Calculated properties

Task: estimate the PBEsol result for PtNi2 (P-3m1).
Answer: volume 12.3 Å³/atom

Q: What does CHGNet 0.3.0 (machine-learned potential) give for Bi2FeAlO6 (P4/mmm)?
A: The volume is 11.6 Å³/atom.

Task: estimate the PBEsol result for YNbO4 (Cmmm) (at 7.5 GPa).
Answer: volume 12.7 Å³/atom
In experiments on YNbO4 (C2/c) at ambient pressure, the volume is 12.36 Å³/atom (diffraction).

Q: What does LDA give for Cd2SeTe (P3m1)?
A: The volume is 30.2 Å³/atom.

Q: What does PBEsol give for ZrMoN2 (C2/m) (-0.8% biaxial strain in the (001) plane)?
A: The volume is 10.9 Å³/atom.

Task: estimate the SevenNet-0 (machine-learned potential) result for TaMoIrCo5 (Amm2).
Answer: volume 12.3 Å³/atom

Q: What does r²SCAN give for SrAl2TiO6 (R32) (under 2.5 GPa)?
A: The volume is 9.9 Å³/atom.

Q: What does PBE give for PbSi2C3 (P3m1)?
A: The volume is 13.2 Å³/atom.

Task: estimate the CHGNet 0.3.0 (machine-learned potential) result for Al8AsP3Sb4 (R3m) (under 1.5 GPa).
Answer: volume 24.3 Å³/atom

Q: What does r²SCAN give for CdHgS2 (Cm) (+0.5% uniaxial strain along [100])?
A: The volume is 25.9 Å³/atom.

Q: What does PET-OMat-S (machine-learned potential) give for SbFe3O6 (R3)?
A: The volume is 11.5 Å³/atom.

Q: What does PBE give for Cu2InGaSe4 (I-42m) (+0.75% uniaxial strain parallel to [001])?
A: The volume is 24.1 Å³/atom.